DFT results

Task: estimate the GW (G0W0 from PBEsol) result for PbMgSSe (space group P-6m2).
Answer: computed smallest direct gap 1.345 eV

In experiments on bulk As2O3 (monoclinic, P21/c), the band gap is 4.0 eV.
Q: What does HSE12 give for a two-dimensional structure of As$_2$O$_3$ (space group P2$_1$) (1 monolayer)?
A: The computed smallest direct gap is 5.615 eV.

Q: What does HSE06 give for a two-dimensional structure of SnGeBi$_4$Te$_8$ (space group P2/m) (1 monolayer)?
A: The computed smallest direct gap is 1.289 eV and the hole mass (harmonic mean over directions) is 0.418 m_e.

Task: estimate the LDA (VWN) result for a two-dimensional structure of matlockite-type PbFI (2 monolayers).
Answer: computed smallest direct gap 1.916 eV

Q: What does r2SCAN give for SnPbS$_2$ (space group P2$_1$/c)?
A: The computed smallest direct gap is 1.427 eV.

Experiment gives BN (hexagonal layered, P63/mmc) a smallest direct gap of 6.36 eV (film, 300 K, photocurrent excitation spectroscopy).
Q: What does HSEsol give for a two-dimensional structure of hexagonal BN (5 monolayers)?
A: The computed smallest direct gap is 6.002 eV.

Task: estimate the HSE12s result for the (11-20) GaCdSbTe surface (space group R3m) (slab thickness = 4.4 Å).
Answer: computed smallest direct gap 2.384 eV

Task: estimate the vdW-DF3-opt1 result for a (100) film of Ba2TiSe4 (about 7 Å thick (on the ordered crystal's own axes), with S for the outermost Se) (remark: doubtful: the gap is so narrow that the bands may be crossed or inverted).
Answer: computed smallest direct gap 0.289 eV

Task: estimate the HSE12 result for the (110) RbCsTe$_3$ surface (space group Cmc2$_1$) (slab thickness = 13.7 Å).
Answer: computed smallest direct gap 1.825 eV

Q: What does HSEsol give for NbFrF$_6$ (space group R-3)?
A: The computed smallest direct gap is 7.588 eV.

As measured, ZrTiO4 (alloy, Pbcn) has a band gap of 3.65 eV (diffuse reflectance at room temperature).
Task: estimate the WC result for ZrTiO4 (space group C2/m).
Answer: computed smallest direct gap 2.813 eV

Task: estimate the HSE06 result for the (100) surface of ScIn2AlN4 (space group I-4) (9.6 Å film).
Answer: computed smallest direct gap 0.822 eV

Task: estimate the WC result for the (100) surface of HfWS4 (space group P21) (11.3 Å film) (remark: doubtful: the gap is so narrow that the bands may be crossed or inverted).
Answer: computed smallest direct gap 0.080 eV

Q: What does HSE06 give for the (100) GaAgRbF$_6$ surface (space group C2) (slab thickness = 11.5 Å) (remark: doubtful: the gap is so narrow that the bands may be crossed or inverted)?
A: The computed smallest direct gap is 0.082 eV.

Q: What does optB88-vdW give for a thin (11-20)-oriented layer of HgSrO$_2$ (ca. 12 Å thick)?
A: The computed smallest direct gap is 2.199 eV.

Q: What does LDA give for the (001) PtPS surface (space group P2$_1$3) (slab thickness = 11.6 Å)?
A: The computed smallest direct gap is 0.273 eV.